Simulation summary

formula & space group & experiment & theory & remark & ΔH_f [eV atom⁻¹] \\
\hline
Y3Ir & Pnma & - & PET-OMAD-S (machine-learned potential) & - & -0.54 \\
Mo1 Se4 Ta1 & Cm, #8 & - & rev-vdW-DF2 & doubtful: it includes the strain energy of another functional's geometry & -0.74 \\
PtZnAg7 & Imm2 & - & DFT (r2SCAN) & - & -0.04 \\
In2 Nb1 O8 Ta1 & P2, #3 & - & DFT (PBEsol) & - & -2.40 \\
Co3 Sn1 Ta2 & P6_3/mmc, #194 & - & DFT (r2SCAN) & - & 0.02 \\
RbNiBr3 (rubidium nickel tribromide) & P6_3/mmc, #194 & - & SevenNet-l3i5 (machine-learned potential) & not the ground state & -1.01 \\
Pd3 Ta1 & P6_3/mmc, #194 & Pd3 Ta1 (I4/mmm): formation enthalpy -144.4 kJ/mol (direct synthesis calorimetry at 1473 K) & vdW-DF3-opt2 & - & -0.46 \\
As3 Fe2 Zr4 & Amm2, #38 & - & DFT (r2SCAN) & - & -0.81 \\
Se1 Te1 Zn2 & I-42d, #122 & - & WC & doubtful: it includes the strain energy of another functional's geometry & -0.51 \\
Hf5ZrVSb2 & Amm2 & - & DFT (PBEsol) & - & -0.37 \\
Ba4SnS5 & I4/m & - & PET-OMat-S (machine-learned potential) & - & -1.73 \\
Ag2 Al15 Co3 Ni1 & Cm, #8 & - & DFT (r2SCAN) & doubtful: it includes the strain energy of another functional's geometry & -0.11 \\
Ba4 Ge1 O8 Si1 & Pm, #6 & - & MACE-MPA-0 (machine-learned potential) & - & -2.80 \\
Ti2C (dititanium carbide) & Pnma, #62 & - & r2SCAN+D3(BJ)-ATM & - & -0.78 \\
Pb1 Sn1 Ta4 Ti2 & C2, #5 & - & r2SCAN+SOC & doubtful: it includes the strain energy of another functional's geometry & -0.03 \\
Hf1 Sb4 Ta4 & I4/m, #87 & - & DFT (PBEsol) & - & -0.21 \\
As1 Ga1 In1 N1 & Cm, #8 & - & rev-vdW-DF2 & doubtful: it includes the strain energy of another functional's geometry & 0.04 \\
Mn2 O8 Sn1 Sr2 & C2/m, #12 & - & hybrid DFT (HSE06) & - & -2.13 \\
Cu1 Ir1 S2 & P2_1/m, #11 & - & DFT (PBEsol) & - & -0.30 \\
In1 Sn4 Ti4 Tl3 & Cm, #8 & - & DFT (r2SCAN) & - & -0.03 \\
As1 In2 Sb1 & C2/m, #12 & - & r2SCAN+SOC & doubtful: it includes the strain energy of another functional's geometry & -0.10 \\
Ca1 F6 Sb1 & R-3, #148 & - & DFT (PBEsol) & - & -2.82 \\
Fe3Ni3Pd2 & Cmmm & - & RPA@PBEsol & doubtful: it includes the strain energy of another functional's geometry & -0.10 \\
Bi1 In4 Sb3 Sn4 & P-43m, #215 & - & rMS-RPBEl & - & 0.11 \\